Computed values

At the RPA level, 1T-TiS2 in P-3m1 (on the r2SCAN+rVV10 structure) (remark: from hcp Ti) shows a heat of formation of -1.4 eV per atom. As measured, it has a formation enthalpy of -400.8 kJ/mol, or -1.385 eV/atom (298.15 K). At the AM05 level, cadmium oxide (CdO) in Fm-3m, #225 (remark: the same as its TO mode, since it is a metal in this method) shows a longitudinal optical phonon frequency at the Γ point of 246 1/cm. When CdO (Fm-3m) is measured, the zone-centre LO phonon is 527 cm⁻¹ (cubic). According to MS2, K<sub>3</sub>B<sub>6</sub>O<sub>10</sub>Cl in R3m, #160 has a heat of formation of -2.4 eV per atom. According to vdW-DF3-opt2, Cr2AlC MAX phase in P63/mmc has a single-crystal elastic constant C33 of 358 GPa, a single-crystal elastic constant C44 of 138 GPa and a single-crystal elastic constant C66 of 143 GPa. At the r2SCAN meta-GGA level, TmPO4 in I41/amd shows a single-crystal elastic constant C44 of 87.4 GPa and a single-crystal elastic constant C66 of 23.1 GPa. Measurements on TmPO4 (I41/amd) find a C44 of 67 GPa (zircon, earlier measurement) and a C66 of 16 GPa (zircon, earlier measurement). At the r2SCAN0 level, SnSr<sub>2</sub>S<sub>3</sub>F<sub>2</sub> in Pnma, #62 shows a volume per atom of 21 Å3/atom. As measured, SnSr2S3F2 (Pnma) has a volume of 20.79 Å³/atom (diffraction). At the RPBE level, lacunar spinel Mo<sub>4</sub>GaS<sub>8</sub> in F-43m, #216 shows a total magnetic moment per atom of 0.1 Bohr magnetons per atom. According to revPBE+D3, cesium silver fluoride (Cs<sub>2</sub>AgF<sub>4</sub>) in Cmce, #64 has a total magnetic moment per atom of 0.1 Bohr magnetons per atom. In experiments on it, the saturation moment per atom is 0.1286 μB (saturation magnetization). According to rVV10, L12 Pd<sub>3</sub>Fe has a heat of formation of -0.1 eV per atom. Experimentally, it has a formation enthalpy of -63.99 kJ/mol (high-temperature direct synthesis calorimetry). At the HISS level, barium gadolinium indium selenide (Ba<sub>2</sub>GdInSe<sub>5</sub>) in Cmc2<sub>1</sub>, #36 (on the r2SCAN+rVV10 structure) shows a theoretical smallest valence-to-conduction band separation at the same k-point of 2.36 eV. Experimentally, it has a band gap of 2.24 eV (diffuse reflectance). At the DFT-LDA level, ZnBaP<sub>2</sub>O<sub>7</sub> in P-1, #2 shows an a-axis lattice constant of 5.233 Å, a unit-cell edge length b of 7.193 Å, a lattice parameter c of 7.455 Å, a unit cell angle ∠(b, c) of 102.43 degrees, a β of 92.65 degrees and an interaxial angle gamma of 94.24 degrees. According to HSE06 hybrid DFT, TbFeO3 in Pnma (on the r2SCAN structure) (remark: on the structure from r²SCAN) has an electronic part of the relative permittivity (ε<sub>el</sub>) of 5.01. When it is measured, the electronic permittivity is 4.81 (orthorhombic perovskite, single crystal, along c, 300 K, infrared reflectivity fit).